Computed values

| crystal | symmetry | case | functional | remark | result | expt. |
|---|---|---|---|---|---|---|
| Li2MgSiTe4 | I-4 | (211) facet | r²SCAN | - | E_surf 0.40 J m⁻² | - |
| BaCu2GeSe4 | P3121 | - | AMSET without the carriers' screening of phonons (r2SCAN's bands fitted to HSE06's, with spin-orbit coupling) | - | polar optical phonon (POP) fraction of intrinsic electron scattering at 600 K 91 %; best-to-worst-axis S²σ ratio at 600 K from AMSET, at the electron concentration that maximizes the best-axis S²σ 1.4; AMSET-calculated best-axis power factor (PF) at 600 K, maximized over electron concentration 11.7 μW/(cm K²); n-type electrical conductivity from AMSET at a carrier density of 10¹⁹ cm⁻³ and T = 600 K 42 S/cm; electron mobility at n = 10¹⁹ cm⁻³ and 600 K (AMSET) 26 cm²/(V s) | - |
| cobalt platinum oxide CoPtO3 | R-3 | - | r²SCAN | - | density ρ 9.39 g/cm3; decomposition energy ΔEd (compound minus competing phases) 145 meV/atom; atomization energy per atom 4.62 eV atom⁻¹ | - |
| Li4BaYAgCdSb4 | P3m1 | temperature: 300 | Boltzmann equation in PET-MAD, on a structure that the potential relaxed and DFT didn't | - | Tr(κL)/3 at room temperature (BTE, ML interatomic potential) 0.98 W m⁻¹ K⁻¹; highest principal lattice thermal conductivity at room temperature from the Peierls–Boltzmann equation with a machine-learned force field 1.09 W m⁻¹ K⁻¹; Boltzmann-transport lattice thermal conductivity κl along the poorest-conducting direction at room temperature from a machine-learned force field 0.75 W m⁻¹ K⁻¹; ratio of largest to smallest principal lattice thermal conductivity at room temperature from the phonon Boltzmann equation with a machine-learnt potential 1.47; mean phonon thermal conductivity κph at room temperature for isotopically pure material (Boltzmann transport, machine-learned force field) 0.98 W m⁻¹ K⁻¹; average fractional linewidth Γ/ω at room temperature from the phonon BTE with an ML potential 6.83 % | - |
| Hf2B2N | R-3m | spin-orbit: if heavy | the Boltzmann equation for a metal (on r2SCAN's electron-phonon coupling, with PBEsol's spin-orbit correction) | - | phonon-limited electrical resistivity at room temperature 10.92 uOhm cm; electrical resistivity due to phonon scattering at room temperature in the direction of highest conductivity (r²SCAN plus any spin-orbit coupling correction) 10.76 uOhm cm; resistivity along the most resistive direction divided by that along the least resistive (r²SCAN, any spin-orbit correction included) 1.05; r2SCAN electron mean free path at room temperature, including any spin-orbit correction 11.7 nm; τ_Drude (300 K, r2SCAN, SOC-corrected where applicable) 12.0 fs; 300 K resistivity of 8-nm-wide square nanowires from r2SCAN, corrected for spin-orbit interaction where applicable 26.2 uOhm cm | - |
| indium iridium sulfide In7Ir9S24 | R3 | - | Boltzmann equation in r2SCAN+rVV10 | - | anisotropy factor κ_lat(max)/κ_lat(min) at room temperature from the BTE with the r2SCAN meta-GGA 1.45; lowest directional κL at room temperature (r2SCAN, phonon BTE) 4.75 W m⁻¹ K⁻¹; mean relative phonon linewidth at room temperature (BTE, r2SCAN) 0.80 %; average κ_lat (r2SCAN+vdW, 300 K) 6.2 W m⁻¹ K⁻¹ | - |
| Ca4ZnGa3 | Pmm2 | - | r²SCAN | - | density ρ 3.50 g/cm3; decomposition energy ΔEd (compound minus competing phases) 18 meV/atom; atomization energy per atom 2.75 eV atom⁻¹; density of states at the Fermi level 0.50 per eV per atom | - |
| Li2Ba3Zr(PO4)4 | P3 | - | HSE | - | calculated smallest direct gap 5.25 eV | - |
| AlBO3 | P6322 | - | a fit to the RPA's screening (on r2SCAN's bands) | - | screening parameter μ 1.53 Å⁻¹ | - |
| Co5Ni7 intermetallic | Cmmm | - | r²SCAN | - | magnetic moment 1.19 μ_B/atom | - |
| Zn7Ga24O4N26 | Imm2 | (010) surface | r²SCAN | - | ionisation energy 4.23 eV | - |
| potassium copper selenide K2Cu3Se3 | P63/mcm | (11-21) facet | r2SCAN+rVV10 | - | WF 3.67 eV | - |
| potassium tin antimonide K2SnSb2 | Ibam | - | r2SCAN+rVV10 | - | volume per atom 39.4 Å^3/atom | - |
| Rb2O2 | Immm | - | HSE | - | calculated smallest direct gap 3.47 eV; calculated electronic band gap Eg with SOC included 3.39 eV | - |
| cesium hydride Cs2H | Pbcn | - | r2SCAN+rVV10 | - | volume per atom 47.4 Å^3/atom | - |
| lanthanum copper bismuth antimonide La3Cu3BiSb3 | R3c | (21-31) facet | r²SCAN | may be polar | E_surf 1.00 J m⁻² | - |
| Ti8C3N4 | C2/m | - | r²SCAN | - | λep⟨(ħω)²⟩ with the r²SCAN functional 722 meV²; ω_log (r2SCAN) 40.9 meV | - |
| Tl2LaSbS4 | C2 | - | r2SCAN+rVV10 | - | enthalpy of formation -1.06 eV atom⁻¹ | - |
| ZnIn2S4 | P2/m | - | HSE | - | volume per atom 24.2 Å^3/atom | ZnIn2S4 (R3m): volume 22.90 Å³/atom (diffraction) |
| copper mercury aluminum telluride CuHg2AlTe4 | I-4 | - | HSE | - | volume per atom 31.1 Å^3/atom | - |
| CoPTe | P213 | - | r²SCAN | - | enthalpy of formation -0.24 eV atom⁻¹ | - |
| MgW6O12 | R-3 | - | r²SCAN | - | density ρ 9.65 g/cm3; decomposition energy ΔEd (compound minus competing phases) 47 meV/atom; atomization energy per atom 6.52 eV atom⁻¹ | - |
| Pd5CuHg3 intermetallic | Cmmm | - | r²SCAN | - | rigidity modulus 35 GPa; elastic modulus (E) 97 GPa | - |
| stannite Cu2HgSiTe4 | I-42m | temperature: 300, bands: hse06, carriers: holes, doping: 19 | r2SCAN's bands fitted to HSE06's (with spin-orbit coupling) | - | energy gap Eg of the band structure used, at the HSE06+SOC level 0.65 eV | - |
| osmium molybdenum telluride OsMo2Te4 | P-1 | temperature: 600, bands: hse06, carriers: electrons, doping: 19 | strained cells' levels (r2SCAN, without spin-orbit coupling) | - | deformation potential Ξ of the conduction band 0.9 eV | - |
| zinc cobalt sulfide ZnCoS2 | I-42d | - | r²SCAN | - | density ρ 4.15 g/cm3; decomposition energy ΔEd (compound minus competing phases) 14 meV/atom; atomization energy per atom 3.74 eV atom⁻¹ | - |
| K6Ca4Mn10Sn3Sb7 | P4mm | - | GGA-PBEsol | - | volume per atom 25.8 Å^3/atom | - |
| Mg3HgS4 | P-4m2 | - | r²SCAN | - | density ρ 3.55 g/cm3; decomposition energy ΔEd (compound minus competing phases) 36 meV/atom; atomization energy per atom 3.46 eV atom⁻¹ | - |
| YSiF | Cmcm | - | vdW-DF-cx | - | volume per atom 16.3 Å^3/atom | - |
| samarium nickel titanium oxide Sm2NiTiO6 | P21/c | - | r2SCAN+U | 4f levels left out | calculated electronic band gap 1.69 eV | - |
| Ba7SrCaSi12O15(CN2)6N8 | P1 | - | PBE0 | - | calculated electronic band gap 5.60 eV | - |
| Rb4Sr28Sn11Bi28 | P23 | - | r2SCAN+rVV10 | - | density ρ 5.98 g/cm3; decomposition energy ΔEd (compound minus competing phases) 87 meV/atom; atomization energy per atom 3.13 eV atom⁻¹ | - |